Computed values

Formula & Space group & Case & expt. & Functional & Volume [Å³/atom] \\
\hline
rhombohedral Sr$_3$Sb$_2$O$_8$ & #166 & - & - & DFT-r2SCAN & 15.8 \\
monoclinic Ca$_2$MgCu$_2$ & #15 & - & - & DFT-r2SCAN & 23.1 \\
orthorhombic SmCoGe & #62 & - & - & DFT-r2SCAN & 18.5 \\
rhombohedral Sc$_4$Ti$_3$O$_{12}$ & #148 & - & - & DFT-r2SCAN & 10.7 \\
cubic Cu$_{63}$Sn & #225 & - & - & DFT-r2SCAN & 11.6 \\
eta2-CuAl & - & - & volume = 14.03 Å³/atom (diffraction) & r2SCAN+rVV10 & 13.6 \\
monoclinic Ta$_5$Co & #12 & spin polarization neglected & - & DFT-r2SCAN & 16.7 \\
orthorhombic LaScSe$_3$ & #62 & - & - & HSEsol & 23.7 \\
orthorhombic BaNd$_2$NiO$_5$ & #71 & - & volume = 14.70 Å³/atom (diffraction) & DFT-r2SCAN & 14.8 \\
orthorhombic BaCaGa$_4$O$_8$ & #44 & - & volume = 14.01 Å³/atom (293 K, diffraction) & DFT-r2SCAN & 14.0 \\
tetragonal PtCu & #123 & - & - & DFT-r2SCAN & 13.5 \\
tetragonal Ca$_4$AuCd$_3$ & #123 & - & - & DFT-r2SCAN & 26.6 \\
BiInO3 & Pna21 & - & volume = 13.99 Å³/atom (diffraction) & DFT-HSE06 & 14.2 \\
BaBS3 & P1 & - & - & DFT-r2SCAN & 25.8 \\
tetragonal NiCu$_2$Zn$_5$ & #139 & - & - & r2SCAN+rVV10 & 12.3 \\
tetragonal NbAuAl$_2$ & #123 & - & - & DFT-r2SCAN & 16.1 \\
Sc2GeS & R-3m & - & - & r2SCAN+rVV10 & 19.3 \\
tetragonal Ni$_2$GaS$_3$ & #119 & - & - & DFT-r2SCAN & 17.3 \\
monoclinic Sr$_3$W$_2$O$_9$ & #15 & - & - & r2SCANh & 12.8 \\
Zr2Nb2C3 & C2/m & - & - & DFT-r2SCAN & 13.8 \\
YInS3 & P21/m & - & - & DFT-r2SCAN & 27.8 \\
monoclinic ZnWO$_4$ & - & - & volume = 11.03 Å³/atom (diffraction) & DFT-r2SCAN & 11.0 \\
cubic Sr$_3$CdO$_4$ & #221 & - & - & r2SCAN+rVV10 & 15.9 \\
orthorhombic Ti$_5$P$_3$ & #62 & - & - & DFT-r2SCAN & 14.7 \\
triclinic Bi$_{24}$OsAs$_7$S$_{48}$ & #1 & - & - & r2SCAN+rVV10 & 25.5 \\
2H-CdI$_2$ & - & - & CdI2 (P3m1): volume = 35.45 Å³/atom (diffraction) & r2SCAN+rVV10 & 36.1 \\
silicocarnotite-type Ca$_3$Y$_2$Si$_3$O$_{12}$ & - & - & - & DFT-r2SCAN & 12.7 \\
rhombohedral CuAu$_{31}$S$_{16}$ & #166 & - & - & B3LYP & 26.1 \\
orthorhombic Ba$_7$PbNb$_{16}$O$_{48}$ & #42 & - & - & r2SCANh & 13.9 \\
Zn2HfO4 & C2/m & - & - & r2SCANh & 12.7 \\
hcp Y & #194 & spin polarization neglected & Y (P63/mmc): volume = 33.01 Å³/atom (diffraction) & DFT-r2SCAN & 33.5 \\
hexagonal MoN$_2$ & #187 & - & - & r2SCANh & 9.3 \\